DFT results

BaNiF4 (Cmc21) by DFT (r2SCAN) (remark: in its own antiferromagnetic order) -> net magnetization 0.00 Bohr magnetons per atom
fcc Ni by vdW-DF-cx -> volume per atom 10.5 A^3/atom; vs measured: volume 10.94 Å³/atom (293 K, diffraction)
γ-InSe (R3m) by BLYP (remark: it relaxed far from the starting structure) -> cell parameter a 4.212 Å, unit-cell edge length c 42.017 Å; vs measured: a = 4 Å (rhombohedral, X-ray diffraction)
rock salt NaBr (Fm-3m) by revTPSS -> volume per atom 26.9 A^3/atom; vs measured: volume 26.64 Å³/atom (diffraction)
C15 Fe2Lu (Fd-3m) by OFR2 -> formation energy from the elements -0.14 eV per atom
Bi7O5F11 (C2) by DFT (r2SCAN) -> energy of cohesion 3.93 eV per atom
PdCoO2 delafossite by vdW-DF2 -> c33 435 GPa, c44 54.3 GPa, c66 85.7 GPa
zinc blende CdSe (F-43m) by B3LYP -> cell parameter a 6.237 Å; vs measured: a = 6.04 Å (zincblende, 298 K)
TaTlS3 (Pnma) by r2SCAN0 -> cell parameter a 9.365 Å, lattice constant b 3.517 Å, unit-cell edge length c 14.422 Å; vs measured: a = 9.228, b = 3.503, c = 14.209 Å (diffraction, on the paper's own axes)
NaV2O4 (C2/c) by r2SCAN+rVV10 -> spin magnetic moment μS on the vanadium atom 1.15 μB
ilmenite-type TiMnO3 by r2SCAN+U (remark: the highest of several in any direction; with HSE06's ε∞) -> Γ-point LO phonon wavenumber 763 cm-1
Pb3Bi2S6 (Cmcm) by AM05 -> cell parameter a 4.075 Å, lattice constant b 13.408 Å, unit-cell edge length c 20.609 Å; vs measured: a = 4.09, b = 13.58, c = 20.51 Å (diffraction, on the paper's own axes)